Simulation summary

## CdZn2O3 (space group Imm2), +0.75% biaxial strain in the (001) plane
r²SCAN results
volume: 13 Å³/atom

## BaMg2S3 (space group Cmcm)
GGA-PBE results
volume: 27 Å³/atom

## CdSnSi2O7 (space group C2), +1.5% biaxial strain in the (001) plane
MACE-MPA-0 (machine-learned potential) results
volume: 13 Å³/atom

## pilsenite (Bi4Te3), +1.5% biaxial strain in the (0001) plane
LDA results
volume: 34 Å³/atom
experiment: unstrained Bi4Te3 (R-3m): volume 34.22 Å³/atom (diffraction)

## Pb2InNbO6 (space group Pmm2)
rev-vdW-DF2 results
volume: 15 Å³/atom

## Pb2HfTiO6 (space group R3m)
SevenNet-0 (machine-learned potential) results
volume: 14 Å³/atom

## Sr2HfTiO6 (space group P4/mmm), P4/mmm order with 67% unlike pairs
GGA-PBE results
volume: 13 Å³/atom

## ordered Hf0.5Ti0.5O2 (space group I-4m2), at 20 GPa
vdW-DF-cx results
volume: 12 Å³/atom